## titanium sulfide Ti₃S₄ (space group No. 176)
PET-MAD-S 1.6 (machine-learned potential) results
volume: 19 Å³ per atom

## intermetallic Fe₂Co (space group No. 69)
EAM (force field) results
volume: 11 Å³ per atom

## vanadium tungsten tantalum carbide VW₂Ta₃C₆ (space group No. 174)
PET-OMAD-S (machine-learned potential) results
volume: 11 Å³ per atom

## Pb₃C₂Ge (space group No. 156)
MACE-MPA-0 (machine-learned potential) results
volume: 23 Å³ per atom

## SnCaGeO₅ (space group No. 15)
SevenNet-0 (machine-learned potential) results
volume: 13 Å³ per atom

## ordered Ga₀.₈Al₀.₂P₀.₄Sb₀.₆ (space group No. 1)
PET-MAD-S 1.6+D3(BJ) (machine-learned potential) results
volume: 25 Å³ per atom

## ordered Hf₀.₅Ti₀.₅GeO₄ (space group No. 82)
DFT (LDA) results
volume: 10 Å³ per atom

## ZnCdGeSiO6 (space group R3)
DFT-r2SCAN results
volume: 10 Å³ per atom

## δ-GaSe
r2SCAN+D3(BJ)-ATM results
volume: 25 Å³ per atom
expt.: volume = 24.41 Å³/atom (diffraction)

## ordered Hg₀.₄Zn₀.₆S (space group No. 160)
DFT-PBEsol results
volume: 22 Å³ per atom

## PbCdHgSeTe2 (space group Cm)
DFT-r2SCAN results
volume: 34 Å³ per atom

## Al
DFT-PBE results
volume: 16 Å³ per atom
expt.: volume = 16.60 Å³/atom (diffraction)

## ordered Mg₀.₂₅Cd₀.₂₅Zn₀.₅O (space group No. 156)
MACE-MPA-0 (machine-learned potential) results
volume: 13 Å³ per atom

## ordered LiMg₀.₅Cd₀.₅Ag₂ (space group No. 12)
DFT-PBE results
volume: 18 Å³ per atom

## orthorhombic NaO4Cl (space group Cmcm)
DFT-PBEsol results
volume: 13 Å³ per atom
expt.: volume = 13.58 Å³/atom (diffraction)

## ordered AlSb₀.₂₅As₀.₇₅ (space group No. 215)
PET-OMat-S (machine-learned potential) results
volume: 25 Å³ per atom

## AlBN₂ (space group No. 26)
MACE-MPA-0 (machine-learned potential) results
volume: 8 Å³ per atom

## monoclinic Ga₂O₃
DFT (LDA) results
volume: 11 Å³ per atom
expt.: volume = 10.44 Å³/atom (273 K, diffraction)

## WS2 (space group Pmn21)
PBE+D3(BJ) results
volume: 18 Å³ per atom
expt.: WS2 (R3m): volume = 17.74 Å³/atom (diffraction)

## lutetium oxide Lu₂O₃ (space group No. 167)
DFT-PBEsol results
volume: 13 Å³ per atom
expt.: Lu2O3 (I213): volume = 13.94 Å³/atom (diffraction)

## intermetallic Zr₂V₃Zn (space group No. 166)
DFT-PBE results
volume: 17 Å³ per atom

## intermetallic AgCu₂ (space group No. 164)
DFT-r2SCAN results
volume: 14 Å³ per atom

## ordered GaP₀.₄As₀.₆ (space group No. 160)
DFT-PBEsol results
volume: 22 Å³ per atom

## scandium manganese aluminum carbide Sc₂MnAlC (space group No. 123)
DFT-PBEsol results
volume: 15 Å³ per atom